DFT results

HSE06 hybrid DFT gives orthorhombic Al1 Cd1 Sb1 Se1 in Pmn2_1 a calculated min. direct gap of 1.43 eV and a calculated Eg^SOC of 1.33 eV.
r2SCAN meta-GGA gives K2V3O8 fresnoite a calculated min. direct gap of 1.21 eV. Experiment gives it an optical gap of 0.5 eV (in the basal plane, ab-plane reflectance with Kramers-Kronig analysis).
HSE06 hybrid DFT predicts that cubic barium stannate has a calculated min. direct gap of 3.08 eV and a calculated Eg^SOC of 2.64 eV. When BaSnO3 (Pm-3m) is measured, the smallest direct gap is 3.5 eV (single crystal, onset of direct absorption, approximate, ellipsometry) and the band gap is 3.1 eV (perovskite).
HSE06 hybrid DFT gives CuGa2AsS2 in I-4m2 a calculated min. direct gap of 1.16 eV and a calculated Eg^SOC of 1.14 eV.
HSE06 hybrid DFT predicts that tetragonal Ca1 Se2 Zn1 in P-4m2 has a calculated min. direct gap of 2.73 eV.
HSE06 hybrid DFT gives InGeSe in R-3m a calculated min. direct gap of 0.75 eV and a calculated Eg^SOC of 0.72 eV.
HSE06 hybrid DFT gives baddeleyite-type niobium oxynitride in P2_1/c a calculated min. direct gap of 2.88 eV. In the lab, NbON (P21/c) shows a band gap of 2.1 eV (film).
HSE06+D3 predicts that orthorhombic Ag2 Ge1 S1 Te2 in Cmc2_1 has a calculated min. direct gap of 1.09 eV, a calculated Eg^SOC of 0.80 eV, a volumetric mass density of 6.00 g/cc and a ΔE vs. competing phases of 84 meV/atom.